Calculated properties

Crystal & Symmetry & System & experiment & Theory & Remark & Result \\
\hline
SbF$_3$ & Ama2 & - & formation enthalpy = -899.4 kJ/mol & r²SCAN+rVV10 & - & formation energy per atom -2.51 eV per atom \\
Ca3BiS3I3 & R-3m & - & - & r²SCAN+rVV10 & - & mass per unit volume 4.40 g/cm^3; signed distance to the hull of all other phases (positive above) 53 meV atom⁻¹; E$_{coh}$ 3.92 eV per atom \\
Mn$_2$PbO$_4$ & C222$_1$ & - & - & r²SCAN+U+rVV10 & - & net spin moment 0.00 μB per atom \\
Li3SrTaO5 & P-1 & - & - & r²SCAN & - & formation energy per atom -2.72 eV per atom \\
AuRbF$_4$ & I4/mcm & - & - & r²SCAN+rVV10 & - & formation energy per atom -1.96 eV per atom \\
Hf2(CN2)N2 & P21/c & no spin & - & r²SCAN & - & bulk modulus B$_0$ 86 GPa \\
Fe$_3$Li$_2$Te$_2$O$_{12}$ & R$\bar{3}$ & - & - & r²SCAN+U & - & calculated smallest direct gap 0.31 eV \\
Zr$_3$Mg$_7$As$_4$Se$_6$ & R$\bar{3}$m & no spin & - & r²SCAN+rVV10 & - & mass per unit volume 4.97 g/cm^3; E$_{coh}$ 4.30 eV per atom; density of states at the Fermi energy 0.117 per eV per atom \\
CuRbCl$_3$ & P4/mbm & - & - & a test of r²SCAN's magnetic order (no splitting calculated) & - & average altermagnetic spin splitting (HSE06) 0.000 eV \\
Lu$_2$Te$_5$O$_{13}$ & P$\bar{1}$ & - & - & r²SCAN+D4 & - & net spin moment 0.00 μB per atom \\
CoCuF$_6$ & C2/m & - & - & r²SCAN+U & - & formation energy per atom -1.89 eV per atom \\
UCo$_2$O$_6$ & P$\bar{3}$1m & - & - & r²SCAN+U & - & modulus of elasticity in shear 95 GPa; Young's modulus 252 GPa \\
CuLi$_2$N & P6$_3$/mmc & - & - & r²SCAN & - & volume per atom 8.9 Å3/atom \\
IrCa & Pm$\bar{3}$m & - & - & PBE & - & formation energy per atom -0.01 eV per atom \\
WTiCu$_6$S$_8$ & F$\bar{4}$3m & - & - & r²SCAN & - & calculated E$_g$ 1.38 eV \\
NaBF4 & I-4 & - & - & PBE & - & calculated smallest direct gap 7.19 eV \\
AlNaTe$_2$ & P$\bar{4}$m2 & - & - & r²SCAN & - & mass per unit volume 3.71 g/cm^3; signed distance to the hull of all other phases (positive above) 57 meV atom⁻¹; E$_{coh}$ 3.08 eV per atom \\
Lu$_2$KF$_7$ & Cmmm & - & - & r²SCAN & - & volume per atom 14.7 Å3/atom \\
Bi$_3$Sb$_2$Te$_4$I & R3m & - & - & r²SCAN+D4 & - & volume per atom 35.6 Å3/atom \\
BaLaFe7 & R-3m & - & - & r²SCAN & - & volume per atom 17.4 Å3/atom \\
ScHBr$_2$ & P6$_3$/mmc & - & - & G0W0 with the Bethe-Salpeter equation (from r²SCAN) & estimated for the indirect exciton, with the direct one at 4.03 eV & calculated optical energy gap from BSE on top of G0W0 3.85 eV \\
Au$_4$Hg$_2$SeS$_3$ & P2$_1$ & - & - & r²SCAN+rVV10 & - & mass per unit volume 9.90 g/cm^3; E$_{coh}$ 2.99 eV per atom \\
CrCo$_3$Li$_4$O$_8$ & R$\bar{3}$m & - & - & r²SCAN+U & - & calculated E$_g$ 2.34 eV \\
Bi$_2$Mg$_2$LiCs & P$\bar{3}$m1 & - & - & HSE06 & - & calculated smallest direct gap 1.16 eV \\
low-temperature NiMg$_2$H$_4$ & - & - & NiMg2H4 (C2/m): volume = 9.81 Å³/atom (diffraction) & r²SCAN+rVV10 & - & volume per atom 9.4 Å3/atom \\
ordered In$_{0.5}$Ga$_{0.5}$Se & R3m & - & - & G0W0 from r²SCAN & - & minimum direct band gap E$_g$ (G0W0 on r2SCAN) 1.54 eV; r2SCAN-based G0W0 direct–fundamental gap difference 0.00 eV \\
CuPd$_4$Co$_2$Li & R$\bar{3}$m & - & - & r²SCAN & - & net spin moment 0.63 μB per atom \\
Ti3Ni4Al & P4/mmm & - & - & PBE & - & net spin moment 0.00 μB per atom \\
CaFe2Br6 & Pnnm & - & - & r²SCAN+U+rVV10 & - & calculated smallest direct gap 3.07 eV \\
Mg-stabilized sodium β″-alumina (Al$_{10}$MgNa$_2$O$_{17}$) & R3m & - & - & r²SCAN+rVV10 & - & formation energy per atom -3.20 eV per atom \\
As$_2$O$_2$Cl$_6$ & C2/m & - & - & r²SCAN+D4 & - & mass per unit volume 2.50 g/cm^3; signed distance to the hull of all other phases (positive above) 18 meV atom⁻¹ \\
MnBa$_2$TeO$_6$ & Fm$\bar{3}$m & - & - & PBE & - & mass per unit volume 6.52 g/cm^3; signed distance to the hull of all other phases (positive above) 131 meV atom⁻¹; E$_{coh}$ 4.87 eV per atom; density of states at the Fermi energy 0.06 per eV per atom \\